Calculated properties

| Crystal | Space group | System | Functional | Remark | Result | expt. |
|---|---|---|---|---|---|---|
| Ge2Mn3O8 | P21/c | - | PBE+U | - | cell length a 6.123 angstrom; cell length b 5.089 angstrom; cell parameter along the c axis 10.37 angstrom; interaxial angle β in the conventional cell 90.40 degrees | - |
| Co3Ni4Cu3 | P3m1 | (0001)-plane biaxial strain: +2% | EAM (force field) | - | atomic volume 11.6 Å³/atom | - |
| half-Heusler HfPtGe | F-43m | - | PBE | - | compression modulus 150 GPa | - |
| SnWS4 | P-6m2 | - | PBE0 | doubtful: the step to a band edge, which was taken from another method's bands, may not hold here | calculated min. direct gap 2.254 eV | - |
| rutile-type SiO2 | - | - | PBEsol | - | volumetric mass density 4.180 g cm⁻³; average distance from each atom to its closest neighbor 1.774 angstrom; cell length a 4.210 angstrom; cell parameter along the c axis 2.693 angstrom; mean distance between the silicon site and the 6 closest atoms 1.790 angstrom | density = 4.29 g/cm³ (stishovite, from X-ray cell), a = 4.179, c = 2.665 Å (powder) |
| SnGePb8 | R3m | - | PBE | - | DOS near EF (about ±0.2 eV) 0.297 states/eV per atom | - |
| AgCu2AuSn2 | I4mm | - | PET-OMat-S (machine-learned potential) | - | G_VRH 25.75 GPa; E_VRH 69.76 GPa; c11 101.4 GPa; c12 57.48 GPa; c13 71.49 GPa; c33 128.8 GPa | - |
| ilmenite-type CoTiO3 | - | - | PBE | - | largest local magnetic moment (spin contribution) 2.545 μB | ordered moment = 3.08 μB (for Co, at 1.5 K, by neutron diffraction, on a powder) |
| YAlO3 | R-3c | - | r²SCAN | - | electron effective mass 1.01 mₑ | - |
| MoAg | Cmmm | under +1.5% shear between [010] and [100] | PBE | - | DOS near EF (about ±0.2 eV) 0.673 states/eV per atom; mean carrier speed at the Fermi energy 5.645 10⁵ m/s | - |
| LaYAlGaO6 | R3 | +1.5% biaxial strain in the (0001) plane | r²SCAN | - | electron effective mass 0.59 mₑ | - |
| Hg-1223 (HgBa2Ca2Cu3O8) | - | - | PBE | - | atomic volume 15.5 Å³/atom | - |
| Sc2InAlO6 | R3 | - | MACE-MPA-0+D3(BJ) (machine-learned potential) | - | formation energy from the elements -3.09 eV atom⁻¹ | - |
| InAl4P3As2 | R3m | - | rVV10 | - | calculated min. direct gap 1.596 eV | - |
| BiFeO3 | R3c | +1.5% biaxial strain in the (0001) plane | LDA+U | not the ground state | largest local magnetic moment (spin contribution) 4.144 μB | unstrained BiFeO3 (rhombohedrally distorted perovskite, R3c): ordered moment = 4.11 μB (single crystal, for Fe) |
| Mg2CdPAs | P3m1 | - | PBE | - | atomic volume 21.2 Å³/atom | - |
| AlBN2 | P-6m2 | - | GW (G0W0 from PBE) | - | calculated min. direct gap 3.751 eV | - |
| HgCd2S2Se | Imm2 | - | PW91 | - | atomic volume 27.9 Å³/atom | - |
| GeSSe | C2/m | - | PET-MAD-S 1.6+D3(BJ) (machine-learned potential) | - | atomic volume 21.2 Å³/atom | - |
| AlAg | R-3m | - | EAM (force field) | doubtful: it relaxed to a cell whose proportions differ from the given one's by over 8% | ΘD (elastic) 284.9 K | - |
| SbTaBi2Cl2 | P-6m2 | - | r²SCAN | - | DOS near EF (about ±0.2 eV) 0.416 states/eV per atom | - |
| Ba2ZrTiO6 | Fm-3m | at 10 GPa | SevenNet-l3i5 (machine-learned potential) | - | atomic volume 13.4 Å³/atom | - |
| Li3Os3PdO8 | R-3m | - | SCAN | - | net magnetization 0.20 Bohr magnetons per atom | - |
| CrAs | P63/mmc | - | PBE | - | net magnetization 1.22 Bohr magnetons per atom | CrAs (zincblende, F-43m): saturation moment per atom = 1.5 μB (film, 300 K, epitaxial on GaAs(001), field in plane, SQUID magnetometry) |
| HfVS4 | P21/c | - | PBEsol | - | formation energy from the elements -1.11 eV atom⁻¹ | - |
| Ir11Ni | P-6m2 | - | GFN1-xTB (tight binding) | without LO-TO splitting | highest Γ-point phonon frequency 125 cm^-1 | - |
| CdSiN2 | R3m | (0001)-plane biaxial strain: -0.5% | PBEsol | - | cell length a 3.117 angstrom; cell parameter along the c axis 17.17 angstrom; volumetric mass density 5.809 g cm⁻³; average distance from each atom to its closest neighbor 1.830 angstrom; shortest Si–neighbor distance in the first coordination shell 1.630 angstrom; first-shell Si bond distance (max.) 1.630 angstrom | - |
| rock-salt MgS | Fm-3m | - | rVV10 | doubtful: it includes the strain energy of another functional's geometry | formation energy from the elements -1.60 eV atom⁻¹ | formation enthalpy = -346 kJ/mol (298.15 K) |
| TaNbMo2Se8 | - | atomically thin sheet | r²SCAN | - | DOS near EF (about ±0.2 eV) 0.490 states/eV per atom | - |
| CdMgSTe | R3m | +2% biaxial strain in the (10-10) plane | PBE | - | calculated min. direct gap 0.555 eV | - |
| ordered Ba0.5Sr0.5F2 | P4/nmm | (001)-plane biaxial strain: -0.5% | HSE06@PBE | - | calculated band-gap energy 8.85 eV | - |
| SnSi5 | P3m1 | +3.6% shear strain between [0001] and [11-20] | LDA | - | strain energy per atom 3.858 meV per atom; τ_shear 1.572 GPa | - |